ceria (CeO<sub>2</sub>) (space group Fm-3m) by DFT-HSE06 -> calculated band gap 3.5 eV [lab value: band gap 3.2 eV (cubic)]
RaYbSbH (space group P4/nmm) by DFT-HSE06 -> calculated band gap 0.8 eV
Cs<sub>2</sub>YbI<sub>2</sub>Br<sub>2</sub> (space group Cmmm) by r²SCAN+rVV10 -> calculated band gap 0.3 eV
MgIrGe (space group Pnma) by DFT-PBEsol -> calculated band gap 0.0 eV
GeOF<sub>2</sub> (space group Cmcm) by r²SCAN+rVV10 -> calculated band gap 4.2 eV
Ca3BN3 (space group P63/m) by DFT-HSE06 -> calculated band gap 2.3 eV
CuBSeS (space group I2<sub>1</sub>2<sub>1</sub>2<sub>1</sub>) by DFT-HSE06 -> calculated band gap 2.6 eV
Er<sub>2</sub>Fe<sub>2</sub>Tl (space group Cmmm) by DFT-r2SCAN (remark: 4f levels left out) -> calculated band gap 0.0 eV
ErNi₂B₂ (space group C2/c) by DFT-r2SCAN (remark: 4f levels left out) -> calculated band gap 0.0 eV
Cs<sub>2</sub>Mg(CO<sub>3</sub>)<sub>2</sub> (space group R-3m) by HSE06+D3 -> calculated band gap 6.0 eV
AlTaN<sub>2</sub> (space group P6<sub>3</sub>/mmc) by DFT-HSE06 -> calculated band gap 1.6 eV
SrRu<sub>2</sub>Ge<sub>2</sub> (space group I4/mmm) by DFT-r2SCAN -> calculated band gap 0.0 eV
Sr<sub>2</sub>AlSbO<sub>6</sub> (space group Fm-3m) by evGW0 -> calculated band gap 5.5 eV
TlCdAsS3 (space group Pmn21) by DFT-HSE06 -> calculated band gap 2.3 eV
NbVF<sub>6</sub> (space group P-1) by DFT-r2SCAN -> calculated band gap 0.3 eV
Pt<sub>2</sub>In<sub>2</sub>Sn (space group P6<sub>3</sub>/mmc) by DFT (LDA) -> calculated band gap 0.0 eV
YRhTe (space group F-43m) by DFT-HSE06 -> calculated band gap 1.0 eV
LiGe2N3 (space group C2/m) by DFT-HSE06 -> calculated band gap 2.6 eV [lab value: LiGe2N3 (Cmc21): band gap 4.16 eV]
CsPbZrF<sub>7</sub> (space group C2/m) by DFT-r2SCAN -> calculated band gap 5.6 eV
TbFe₂Si₂ (space group I4/mmm, tetragonal), nonmagnetic calculation by DFT-r2SCAN (remark: 4f levels left out) -> calculated band gap 0.0 eV
Ba2MgSeO6 (space group Fm-3m) by DFT-HSE06 -> calculated band gap 2.7 eV
BaAgSF (space group P4/nmm) by DFT-HSE06 -> calculated band gap 2.5 eV
PdPS (space group C2/c) by DFT-HSE06 -> calculated band gap 1.9 eV [lab value: PdPS (Pbcn): band gap 1.4 eV (single crystal, 300 to 450 K, thermal gap, twice the activation energy, resistivity vs temperature)]
ordered PbGe<sub>0.5</sub>Si<sub>0.5</sub>O<sub>3</sub> (space group P-31c) by r²SCAN+rVV10 -> calculated band gap 2.9 eV